Calculated properties

formula; symmetry; case; theory; remark; result; experiment
Ru3Al2; P-6m2, hexagonal; -; PET-OMat-S (machine-learned potential); -; volume 16 Å³ per atom; -
FePdB2; Amm2; -; PBE; -; net magnetic moment 0.4 μB per atom; -
CaSnCl4; P4/nmm, tetragonal; -; LDA; -; hole mass (harmonic mean over directions) 1.436 m_e; -
cubic TiC; -; -; PBE; without LO-TO splitting; highest zone-center phonon frequency 514 cm⁻¹; -
ZrTiN2; R-3m, rhombohedral; -; PBEsol; doubtful: it includes the strain energy of another functional's geometry; energy relative to the P3m1 structure -1.69 meV/atom; -
GeSSe; -; atomically thin sheet, under an in-plane biaxial strain of +0.8%; PBEsol; -; energy relative to the unstrained cell 0.620 meV/atom; -
BaV2P4O14; P-1; -; PBE+U; -; volume 14 Å³ per atom; BaV2P4O14 (C2/c): volume 12.52 Å³/atom (diffraction)
SnSiO4; C2/m, monoclinic; -; HSE06@PBE; -; calculated band gap 4.6 eV; -
MnFe2; Fmmm; +1.6% biaxial strain in the (010) plane; PET-OMat-S (machine-learned potential); -; "energy relative to the unstrained cell 5.349 meV/atom; mean in-plane stress, positive in tension 4.515 GPa"; -
In3GaTeSe3; P3m1; -1% uniaxial strain along [11-20]; PBE0; -; calculated band gap 1.7 eV; -
ScAlO3; I4/mcm, tetragonal; -; PBEsol; without LO-TO splitting; highest zone-center phonon frequency 907 cm⁻¹; -
Hg3SSe2; I-4m2, tetragonal; constrained to the Cd3SSe2 lattice; PBE; -; "shear modulus (Hill average) 12.92 GPa; Young's modulus (Hill average) 35.84 GPa; elastic constant C11 76.38 GPa; elastic constant C12 34.71 GPa; elastic constant C13 48.51 GPa; elastic constant C33 61.72 GPa"; -